DFT results

[DFT-r2SCAN] α-tantalum, under biaxial strain of +0.5% in the (001) plane: near-Fermi-level density of states (DOS, window half-width ≈ 0.2 eV) = 1.258 states/eV per atom, average band velocity magnitude at EF = 6.154 10⁵ m/s, direction-averaged Drude plasma frequency = 8.824 eV, bare in-plane plasma frequency ωp,ab = 8.774 eV, ωp ∥ c = 8.924 eV, direction-averaged ρλ = 4.346 10⁻¹⁶ Ω m²; vs experiment: unstrained Ta (Im-3m): plasma energy = 6.2 eV, plasma energy = 7.2 eV (295 K, Drude fit)
[GW (G0W0 from PBE)] rock-salt calcium selenide (space group Fm3̄m, cubic), +1% uniaxial strain parallel to [001]: calculated smallest valence-to-conduction band gap at the same k-point = 4.625 eV; vs experiment: unstrained CaSe (NaCl structure, Fm-3m): smallest direct gap = 4.9 eV (2 K, at X)
[rSCAN] ordered Al₀.₂₅In₀.₇₅ (space group I4/mmm, tetragonal): near-Fermi-level density of states (DOS, window half-width ≈ 0.4 eV) = 0.410 states/eV per atom
[WC] Mo2N (space group P42/mnm): near-Fermi-level density of states (DOS, window half-width ≈ 0.2 eV) = 0.739 states/eV per atom
[DFT-PBEsol] B11 AgZr: atomic volume = 19.4 Å^3/atom; vs experiment: volume = 19.85 Å³/atom (diffraction)
[PBE0] HfSiC2 (space group P-4m2), +1.5% biaxial strain in the (001) plane, other dimensions held (remark: doubtful: the step to a band edge, which was taken from another method's bands, may not hold here): calculated smallest valence-to-conduction band gap at the same k-point = 1.361 eV
[GW (G0W0 from PBE)] Al₂GaScN₄ (space group P4mm, tetragonal): calculated Eg = 1.91 eV
[DFT-PBE] LuNi2 Laves phase (space group Fd-3m): atomic volume = 14.9 Å^3/atom; vs experiment: volume = 14.81 Å³/atom (diffraction)
[PET-OMAD-S (machine-learned potential)] chalcopyrite NaPN2 (space group I-42d), +1.5% biaxial strain in the (001) plane: average κL at 300 K = 15.52 W m-1 K-1, lattice thermal conductivity perpendicular to the c axis at 300 K = 17.63 W m-1 K-1, c-axis κ_lat at 300 K = 11.29 W m-1 K-1, average lattice thermal conductivity of the isotopically pure crystal at 300 K = 15.53 W m-1 K-1
[DFT-r2SCAN] HfNbN2 (space group P-6m2): near-Fermi-level density of states (DOS, window half-width ≈ 0.2 eV) = 0.332 states/eV per atom, average band velocity magnitude at EF = 4.657 10⁵ m/s, G_Hill = 174.1 GPa, Young's modulus (Voigt–Reuss–Hill average) = 437.6 GPa, c11 = 560.8 GPa, c12 = 186.2 GPa
[DFT-PBEsol] scandium monoselenide (ScSe) (space group Fm3̄m, cubic), at the lattice parameters of ScS: compression modulus = 160 GPa
[PBE0] zinc-blende aluminum phosphide, under an applied pressure of 3 GPa: calculated Eg = 2.94 eV; vs experiment: AlP (zinc blende, F-43m) at ambient pressure: band gap = 2.43 eV (298 K)
[DFT (LDA)] calcite-type indium borate: effective mass of electrons = 0.47 m_0
[GW (G0W0 from PBEsol)] w-BN (space group P63mc), +0.8% biaxial strain in the (11-20) plane: calculated smallest valence-to-conduction band gap at the same k-point = 10.18 eV; vs experiment: BN (hexagonal (h-BN), P63/mmc): smallest direct gap = 6.4 eV (film, 300 K, photocurrent spectroscopy)
[DFT-PBEsol] α-diplatinum silicide, under an applied pressure of 2.5 GPa (remark: without LO-TO splitting): highest Γ-point phonon frequency = 353 cm-1
[PBE+D3] ordered Mg₀.₂₅Zn₀.₇₅Se (space group Cm, monoclinic): effective mass of electrons = 0.12 m_0